First-principles data

formula, symmetry, observed, theory, result
CdI2-type GeI2, -, "a = 4.251, c = 6.828 Å (X-ray powder diffraction)", DFT (PBE), unit-cell edge length a 4.303 Å; lattice parameter c 7.757 Å
hexagonal CrSi2, -, "a = 4.424, c = 6.347 Å (single crystal, XRD)", optB86b-vdW, unit-cell edge length a 4.398 Å; lattice parameter c 6.349 Å
rock-salt EuSe, Fm-3m, a = 6.2 Å, LAK, unit-cell edge length a 6.216 Å
Ca3WO6, P21/c, "a = 5.54, b = 5.79 Å (powder XRD, on the paper's own axes)", MS2, unit-cell edge length a 5.526 Å; length of lattice vector b 5.812 Å; lattice parameter c 9.698 Å; lattice angle β 124.51 deg
B2 AuTm, -, "a = 3.516 Å (CsCl type, 298 K)", revPBE+D3, unit-cell edge length a 3.494 Å
RbAg2SbS4, P3221, "a = 6.63, c = 16.7 Å (diffraction)", vdW-DF2, unit-cell edge length a 6.891 Å; lattice parameter c 17.356 Å
YB4, #127, "a = 7.111 Å (UB4 type, single crystal, 298 K)", SCAN, unit-cell edge length a 7.084 Å; lattice parameter c 4.015 Å
rock-salt LiBr, Fm-3m, a = 5.501 Å (298 K), BEEF-vdW, unit-cell edge length a 5.514 Å
D019 YAl3, P63/mmc, "a = 6.276, c = 4.582 Å", rev-vdW-DF2, unit-cell edge length a 6.293 Å; lattice parameter c 4.562 Å
RbCaF3, Pm-3m, a = 4.452 Å, MS2, unit-cell edge length a 4.458 Å
GdB6, #221, a = 4.114 Å (CaB6 type), BEEF-vdW, unit-cell edge length a 4.116 Å
Cr3Si, #223, "a = 4.564 Å (A15, X-ray diffraction)", PBE+D3, unit-cell edge length a 4.468 Å